Task: estimate the BEEF-vdW result for Tb2ThNi2 (C2/m) (remark: 4f levels left out).
Answer: calculated bandgap 0.00 eV

Task: estimate the r2SCAN result for Ruddlesden-Popper Ba2ZrO4 (I4/mmm).
Answer: heat of formation -3.38 eV atom⁻¹

Q: What does r2SCAN give for LaLuAg2Pb2 (P3m1)?
A: The total magnetic moment per atom is 0.00 μB per atom.

Q: What does r2SCAN give for Pt5SnP (P4/mmm, #123)?
A: The total magnetic moment per atom is 0.00 μB per atom.

Task: estimate the DFT code (PBEsol) result for Si: silicon with 1 B and 2 Sb added, and 2 Si removed, structure bed5fa.
Answer: energy relative to the starting structure -0.16 eV

Q: What does RPBE give for the (0001) face of Pd2PtSn3 (P63/mmc, #194)?
A: The E_ads of CH3 (RPBE) is 0.51 eV, the DFT (RPBE) adsorption energy for C* is 2.96 eV and the DFT-RPBE adsorption energy of atomic carbon minus that of CH3 is 2.45 eV.

Task: estimate the r2SCAN+rVV10 result for B2 LuRh.
Answer: heat of formation -1.02 eV atom⁻¹

Q: What does VASP (PBEsol with hybrid band edges) give for GaAs–40% GaP solid solution with 10^17.9 cm⁻³ Be doping, grown at 1000 °C (anion share 0.7)?
A: The log10 of the hole concentration in cm⁻³ is 17.82, the acceptor level above the valence band maximum is 0.0278 eV and the dopant chemical potential relative to saturation is -1.07 eV.

Q: What does r2SCAN+rVV10 give for ZrSeS (C2/m, #12)?
A: The calculated density is 3.74 g/cm^3 and the energy of cohesion is 5.53 eV atom⁻¹.

Q: What does our DFT code (PBEsol) give for MoSe2: monolayer MoSe2 with 3 O and 1 H added, and 1 Se removed, structure 61cad9?
A: The energy relative to the starting structure is 0.15 eV.

Q: What does r2SCAN+rVV10 give for the (1 1 1) face of BaBeSe2 (C2/c, #15)?
A: The surface energy is 0.44 J/m^2.

Q: What does HSE06, with the vacuum from r2SCAN+rVV10 give for the (1 1 0) face of half-Heusler HfPtGe (F-43m, #216)?
A: The HSE06 depth of the valence band maximum below the vacuum level is 4.55 eV and the EA (HSE06) is 3.03 eV.

Q: What does r2SCAN give for LiSr2IO6 (C2/m, #12)?
A: The total magnetic moment per atom is 0.00 μB per atom.

Task: estimate the PBE result for ReBe2 (Fd-3m, #227).
Answer: calculated bandgap 0.00 eV

Task: estimate the r2SCAN result for PrFe2Si2 (I4/mmm, #139).
Answer: calculated density 6.12 g/cm^3, energy relative to the most stable decomposition products 9 meV/atom and DOS at the Fermi level 0.30 per eV per atom

Q: What does r2SCAN give for Ni3B (I-4, #82)?
A: The calculated density is 8.57 g/cm^3, the energy relative to the most stable decomposition products is 40 meV/atom, the energy of cohesion is 5.22 eV atom⁻¹ and the DOS at the Fermi level is 0.67 per eV per atom.
When Ni3B (Pnma) is measured, the density is 8.17 g/cm³ (298 K).

Task: estimate the r2SCAN result for MnCoAl4 (F222, #22).
Answer: total magnetic moment per atom 0.00 μB per atom

Task: estimate the r2SCAN result for Mg4P6N12S (I-43m).
Answer: modulus of rigidity (G) 78 GPa and elastic modulus 201 GPa

Task: estimate the r2SCAN result for fluorite-type FeSi2.
Answer: largest atomic magnetic moment 0.93 μ_B, spontaneous magnetization 0.00 T, absolute DOS spin polarization at E_F 0.0 % and lowest energy among non-FM spin configurations, referenced to FM -14 meV per magnetic atom

Task: estimate the r2SCAN+rVV10 result for scheelite-type PbWO4 (I41/a, #88).
Answer: heat of formation -2.11 eV atom⁻¹
In the lab, it shows a formation enthalpy of -1121.3 kJ/mol, or -1.9369 eV/atom (tetragonal, 298 K).

Q: What does r2SCAN give for nordenskiöldine (CaSn(BO3)2)?
A: The total magnetic moment per atom is 0.00 μB per atom.

Q: What does r2SCAN+rVV10 give for Na2TiCl6 (P-31m, #162)?
A: The calculated density is 2.28 g/cm^3, the energy relative to the most stable decomposition products is 23 meV/atom and the energy of cohesion is 3.67 eV atom⁻¹.

Task: estimate the PBE result for Ca3Au4 (R-3, #148).
Answer: heat of formation -0.79 eV atom⁻¹

Q: What does PBE give for the Y-decorated Σ11(113) boundary in Ag?
A: The E_GB is 0.096 J/m^2, the work of separation (WoS) is 1.63 J/m^2, the segregation energy of the least strongly bound solute atom is -0.265 eV and the grain boundary expansion is 0.751 Å.

Q: What does HSE06 give for Cd2P3Cl (C2/c, #15)?
A: The calculated bandgap is 1.91 eV.
Measurements on it find a band gap of 1.87 eV (powder).

Q: What does r2SCAN give for LiSiS (P-3m1, #164)?
A: The total magnetic moment per atom is 0.00 μB per atom.

Q: What does r2SCAN give for 1T-Li2NiO2?
A: The largest atomic magnetic moment is 1.63 μ_B, the spontaneous magnetization is 0.00 T and the lowest energy among non-FM spin configurations, referenced to FM is -1 meV per magnetic atom.

Task: estimate the r2SCAN result for ThNiSi3 (I4mm, #107).
Answer: heat of formation -0.61 eV atom⁻¹

Q: What does VASP (PBEsol) give for BP, doped with 10^20.37 cm⁻³ Be, grown at 1100 °C with anion share 0.6 (remark: in holes, at the solubility limit)?
A: The log10 of the doping limit per cubic centimeter is 19.40.

Task: estimate the r2SCAN result for SmErRh2Ga4 (Amm2, #38).
Answer: calculated density 9.17 g/cm^3 and DOS at the Fermi level 0.62 per eV per atom

Task: estimate the HSE06 result for 2H-YCuO2 (P63/mmc, #194).
Answer: calculated bandgap 3.95 eV
Experimentally, YCuO2 (phase not stated) has an optical gap of 3.5 eV.

Task: estimate the r2SCAN result for the (10-11) face of PrPt2H2 (P6/mmm, #191).
Answer: surface energy 1.01 J/m^2